First-principles data

With hybrid DFT (HSE06), we obtain for PbSiGe2 (Pmm2) (+0.75% (001) biaxial strain) an average volume per atom of 26.3 A^3/atom.

Calculations on MgHg2Zn3Se6 (Cm) with HSE06@PBE yield a calculated electronic band gap of 1.26 eV.

With vdW-DF2, we obtain for TaSn2 (P6422) a DOS near EF (about ±0.2 eV) of 0.499 states/eV per atom.

Calculations on HfSnS2Se2 (P2/m) with HSE06+D3(BJ) (remark: doubtful) yield a calculated electronic band gap of 0.36 eV.

Calculations on NaNbWO6 (P-421m) with G0W0+BSE yield an EB of the lowest-lying direct exciton of 0.619 eV, a R at 589 nm of 15.69 % and a 589 nm refractive index of 2.312.

Calculations on MgCuZn2Se4 (I-42m) (-2% uniaxial deformation along [100]) with DFT (PBEsol) (remark: doubtful: the average over energy may be far from the value at the Fermi level itself, and can even change the other way) yield a DOS near EF (about ±0.2 eV) of 0.596 states/eV per atom.

Calculations on Hf3Zr3CoBi2 (P-62m) (+1% (0001) biaxial strain) with DFT (r2SCAN) yield an average volume per atom of 21.8 A^3/atom.

With PET-OMat-S (machine-learned potential), we obtain for Pt3Fe2Ni2 (Imm2) (pressurized to 15 GPa) an average volume per atom of 12.1 A^3/atom.

Calculations on BeAg2GeS4 (I-4) with SOGGA yield an electron effective mass m* of 0.20 m_0.

Calculations on Ge3SeTe2 (I4/mmm) with WC yield a min. optical phonon freq. at Γ (imag. as negative) of -93.96 cm^-1.

Calculations on MoTe2 (P21/m) (at 2 GPa) with optPBE-vdW yield a calculated electronic band gap of 0.00 eV. As measured, MoTe2 (1T', P21/m) has an optical gap of 0.06 eV (monolayer, mechanically exfoliated, approximate, FTIR absorption).

With PET-OMat-S (machine-learned potential), we obtain for FeCo3Pt (P21/m) an average volume per atom of 12.1 A^3/atom.

With SevenNet-0 (machine-learned potential), we obtain for Pb3S2Te (P63mc) (remark: doubtful: the cell is unstable against strain in DFT) an elastic tensor component C44 of 5.70 GPa and a νH of 0.459.

Calculations on MgSn2Bi2 (Cmc21) with PET-MAD-S 1.6 (machine-learned potential) (remark: doubtful) yield an enthalpy of formation of 0.04 eV/atom.

With r2SCAN+D3(BJ), we obtain for C14H8Se2 (P21/c) (pressurized to 1.5 GPa) an average volume per atom of 10.4 A^3/atom. Measurements on C14H8Se2 (P21/c) at ambient pressure find a volume of 12.07 Å³/atom (298 K, diffraction).

With DFT-LDA, we obtain for TaNbRuCo3 (R3m) (remark: doubtful: it includes the strain energy of another functional's geometry) an enthalpy of formation of -0.16 eV/atom.

Calculations on tetracobalt nitride (Pm-3m) with PBEsol+DMFT yield a largest long-lived d-shell local moment in the paramagnetic state of 1.683 μ_B and a largest instantaneous d-shell magnetic moment of 1.897 μ_B.

Calculations on Nb2MoSe4Te2 (P3m1) with DFT (r2SCAN) yield a net magnetic moment μ of 0.19 μ_B/atom.

With DFT-LDA, we obtain for MnCu4Hg5 (P4/mmm) a calculated electronic band gap of 0.00 eV.

Calculations on Ni4Mn3Fe (I4/mmm) with r2SCAN-L yield a calculated electronic band gap of 0.00 eV.

With DFT (PBEsol), we obtain for TmTlTe2 (R-3m) (remark: not the ground state) a DOS near EF (about ±0.2 eV) of 2.490 states/eV per atom, a mean Fermi velocity ⟨vF⟩ of 0.772 10⁵ m/s, a near-EF spin polarization of -85.83 % and a highest spin magnetic moment among all atomic sites of 1.472 μ_B.

With Hartree-Fock, we obtain for FrLi3S2 (P-3m1) an average volume per atom of 38.8 A^3/atom.

With DFT (r2SCAN), we obtain for MoPt (Pmma) (+0.5% uniaxial strain along [100]) a DOS near EF (about ±0.2 eV) of 0.662 states/eV per atom, a mean Fermi velocity ⟨vF⟩ of 4.007 10⁵ m/s, an elastic strain energy of 0.600 meV atom⁻¹ and a uniaxial tensile stress (negative in compression) of 2.489 GPa.

Calculations on YTaPb (P4/nmm) with LDA (VWN) yield a DOS near EF (about ±0.2 eV) of 0.949 states/eV per atom.